Lattice constant a: calculated and measured

### BaGe7P12 (R-3)
| source | value | notes |
|---|---|---|
| r2SCAN | 12.72 Å | calculated |
| HSE06 | 12.69 Å | calculated |
| experiment | 12.631 Å | powder X-ray diffraction |

### Mo3InSe3 (P63/m)
| source | value | notes |
|---|---|---|
| r2SCAN | 9.055 Å | calculated |
| PBE | 9.08 Å | calculated |
| LDA | 8.629 Å | calculated |
| experiment | 8.835 Å | Tl2Mo6Se6 type, single crystal, X-ray diffraction |
| experiment | 8.851 Å | - |

### NdSbTe (P4/nmm)
| source | value | notes |
|---|---|---|
| PBEsol | 4.311 Å | calculated |
| experiment | 4.312 Å | - |

### YCuOSe (P4/nmm)
| source | value | notes |
|---|---|---|
| r2SCAN | 3.871 Å | calculated |
| PBEsol | 3.844 Å | calculated |
| HSE06 | 3.875 Å | calculated |
| experiment | 3.881 Å | - |

### TbMn6Ge6 (P6/mmm)
| source | value | notes |
|---|---|---|
| PBE | 5.192 Å | calculated |
| experiment | 5.232 Å | - |

### K3Na3Nb8P5O35 (R32)
| source | value | notes |
|---|---|---|
| PBEsol | 9.008 Å | calculated |
| experiment | 8.961 Å | diffraction |

### Li2TiSiO5 (P4/nmm)
| source | value | notes |
|---|---|---|
| PBEsol | 6.434 Å | calculated |
| experiment | 6.438 Å | X-ray powder diffraction |

### K2Ce(PO4)2 (I41/amd)
| source | value | notes |
|---|---|---|
| PBEsol | 6.842 Å | calculated |
| PBE0 | 6.83 Å | calculated |
| LDA | 6.762 Å | calculated |
| experiment | 7.032 Å | diffraction |

### HoOF (R-3m)
| source | value | notes |
|---|---|---|
| PBEsol | 3.774 Å | calculated |
| experiment | 3.801 Å | rhombohedral, hexagonal axes |
| experiment | 3.804 Å | powder X-ray diffraction |

### LiNbO3-type MgTiO3 (R3c)
| source | value | notes |
|---|---|---|
| r2SCAN | 5.067 Å | calculated |
| PBE | 5.113 Å | calculated |
| HSE06 | 5.06 Å | calculated |
| experiment | 5.077 Å | LiNbO3-type, quenched from 21 GPa and 1600 °C, measured at ambient pressure, powder X-ray diffraction |

### cubic BaZrO3 (Pm-3m)
| source | value | notes |
|---|---|---|
| r2SCAN | 4.205 Å | calculated |
| HSE06 | 4.192 Å | calculated |
| PBE | 4.229 Å | calculated |
| experiment | 4.182 Å | cubic perovskite |
| experiment | 4.193 Å | cubic perovskite |
| experiment | 4.18 Å | perovskite |
| experiment | 4.185 Å | cubic |

### Ca7Ni4Sn13 (P4/m)
| source | value | notes |
|---|---|---|
| PBE | 11.28 Å | calculated |
| experiment | 11.2 Å | diffraction |